Formula & Symmetry & System & Method & Remark & Result & measured \\
\hline
pyrochlore Cd2Sb2O7 & - & - & DFT-PBEsol & - & volume 12.5 Å³ per atom & - \\
AlGaP2 & R3m & - & GFN1-xTB (tight binding) & - & shear modulus (Hill average) 38.45 GPa; Young's modulus (Hill average) 97.28 GPa; elastic constant C11 127.9 GPa; elastic constant C12 44.11 GPa; elastic constant C13 35.45 GPa; elastic constant C33 134.9 GPa & - \\
AlScN2 & P4/mmm & +2% isotropic strain within the (110) plane & GW (G₀W₀@PBE) & - & calculated band gap 1.72 eV & - \\
ReFeB8 & C2/m & - & DFT-PBE & - & density 6.863 g/cm³; mean distance to the nearest neighbour 1.792 Å; lattice constant a 7.313 Å; lattice constant b 3.029 Å; lattice constant c 7.249 Å; β of the conventional cell 98.01 ° & - \\
SnSi3C2Ge2 & P3m1 & - & PET-MAD-S 1.6 (machine-learned potential) & without LO-TO splitting & top optical phonon 825 cm⁻¹ & - \\
Ga3P2Sb & P3m1 & with the lattice vectors of In3P2Sb & PET-OMat-S (machine-learned potential) & - & lowest optical phonon at the zone centre (negative if imaginary) 58.17 cm⁻¹ & - \\
wurtzite CdTe & P6_3mc & +1% isotropic strain within the (0001) plane & DFT-PBE & - & volume 36.7 Å³ per atom & unstrained CdTe (F-43m): volume 34.01 Å³/atom (diffraction) \\
ScBN2 & P-6m2 & - & rev-vdW-DF2 & - & energy of formation 0.19 eV per atom & - \\
SnZrBa2O6 & Fm-3m & +2% isotropic strain within the (001) plane & DFT-PBE & - & volume 15.3 Å³ per atom & - \\
Al3GaSc4N8 & Pm & +2% uniaxial deformation along [100], cell otherwise fixed & DFT-PBEsol & doubtful & mean electron mass 0.24 electron masses & - \\
GaInAsBi & P3m1 & - & PBE+D3 & - & lowest optical phonon at the zone centre (negative if imaginary) 27.18 cm⁻¹ & - \\
GeSb2Se4 & I-4m2 & - & DFT-r2SCAN & without LO-TO splitting & top optical phonon 137 cm⁻¹ & - \\
orthorhombic TaLaO4 & - & +3% isotropic strain within the (001) plane & DFT-PBE & - & longest distance from O to its first shell of neighbours 2.077 Å; strain normal to the (001) plane -2.220 % & - \\
NiCo2Si6 & P-3m1 & -1.2% isotropic strain within the (11-20) plane & DFT-PBE & - & density of states within about 0.2 eV of the Fermi level 0.229 states/eV per atom; energy relative to the unstrained cell 3.895 meV/atom; mean in-plane stress, positive in tension -3.939 GPa & - \\
cubic perovskite TiSrO3 & - & -1.5% uniaxial deformation along [001], cell otherwise fixed & B3LYP & - & calculated band gap 3.60 eV & unstrained TiSrO3 (Pm-3m): band gap 3.2 eV (bulk) \\
NiMnAs & P-62m & P = 6 GPa & PET-OMat-S (machine-learned potential) & - & volume 12.5 Å³ per atom & - \\